Calculated properties

Formula  Space group  Case  Method  Remark  Result  experiment
W2Pt4NiSi5  Pm  -  SevenNet-l3i5 (machine-learned potential)  -  θD from elastic constants 249.3 K  -
IrPd  P4/mmm  -  DFT-PBE  -  transverse wave speed cT in a polycrystalline solid 2.620 km s⁻¹; θD from elastic constants 355.1 K  -
chalcopyrite AgGaS2  I-42d  -  SevenNet-l3i5 (machine-learned potential)  -  mean atomic volume 22.2 A^3/atom  volume 21.15 Å³/atom (diffraction)
ordered Hf0.25Ti0.75O2  P-4m2  -  DFT-PBEsol  -  average high-frequency dielectric constant 7.369  -
TaVH (010)  Cm  8.0 Å thick film  DFT-PBEsol  -  electronic density of states near the Fermi level (within about 0.2 eV) 0.839 states/eV per atom  -
Ga3AlIn2N6  P31m  -  DFT-PBEsol  -  lattice parameter along the a axis 5.687 angstrom; lattice parameter c 5.328 angstrom; crystal density 6.117 g/cm³; average nearest-neighbor distance 1.949 angstrom; minimum atomic pair distance r_min 1.860 angstrom  -
CoNiSi4  P4/mmm  -  DFT-PBEsol  -  mean atomic volume 12.6 A^3/atom  -
TlInBi2 (100)  Pmma  7.2 Å thick film  revPBE  doubtful  electronic density of states near the Fermi level (within about 0.2 eV) 0.577 states/eV per atom  -
InBr  Cmcm  tellurium-on-bromine substitution, 1 out of 12  DFT (LDA)  doubtful: it includes the strain energy of another functional's geometry  substitutional energy 1.55 eV  -
TiRuNiAl (110)  P4mm  4.3 Å thick film  DFT (LDA)  -  work function Φ 4.50 eV  -
NaPb3  Pm-3m  (111) surface, 11.2 Å film  revPBE+D3(BJ)  doubtful: it includes the strain energy of another functional's geometry  surface energy σ 0.72 J/m^2  -
D019 Mg3Sn  -  -  DFT (r2SCAN)  -  electronic density of states near the Fermi level (within about 0.4 eV) 0.392 states/eV per atom  -
WMoTe4  Pmma  sheet, 2 layers  rev-vdW-DF2  -  average nearest-neighbor distance 2.731 angstrom; thickness between the outermost atoms 10.67 angstrom; average interlayer spacing 7.035 angstrom  -
rock-salt PbTe  Fm-3m  neutral Li interstitial, 32-atom cell, Pb-rich  DFT-PBEsol  -  ΔEf -0.29 eV  -
InGaAl4N6  Cm  oxygen-on-nitrogen substitution (site 1 of 6), 1 out of 24  DFT-PBEsol  -  substitutional energy -0.75 eV  -
ordered In0.5Al0.5Sb  P3m1  neutral indium-on-aluminum antisite, 36-atom supercell, referenced to the pure elements  DFT-PBEsol  -  ΔEf 0.07 eV  -
SnS (010)  Pnma  8.0 Å thick film  DFT-PBEsol  -  ionization energy 5.13 eV  SnS (Pnma): ionisation energy 4.71 eV (single crystal, 300 K, XPS)
BaPtZnGa  R3m  -  DFT (r2SCAN)  -  electronic density of states near the Fermi level (within about 0.2 eV) 0.449 states/eV per atom; average electron speed at the Fermi level 5.914 10⁵ m/s  -
AlGaMgO4  R3m  neutral lithium interstitial, simulation box of 28 atoms  DFT-PBEsol  -  maximum displacement of a host atom from its unrelaxed position 0.179 angstrom  -
PdPtSbI  P3m1  -  DFT-PBE  -  mean atomic volume 23.1 A^3/atom  -
Cu2MnNiAs2  P21/m  -  revTPSS  -  electronic density of states near the Fermi level (within about 0.4 eV) 0.464 states/eV per atom; spin polarisation in the vicinity of the Fermi level 12.08 %; maximum atom-resolved spin moment 3.615 μB  -
ordered Sn0.5Ge0.5 (001)  Pmma  d_slab = 12.5 Å, hydrogen termination  DFT-PBE  -  slab thickness between the outermost non-H nuclei 10.64 angstrom; smallest separation between two non-hydrogen atoms 2.578 angstrom  -
NbSe2  P63/mmc  -  PBE+D3(BJ)  -  electronic density of states near the Fermi level (within about 0.2 eV) 0.915 states/eV per atom  -
ordered Sn0.5Ge0.5S2  P2/m  2D form, 1L  PBE+D3(BJ)  -  theoretical VBM–CBM gap 0.98 eV  -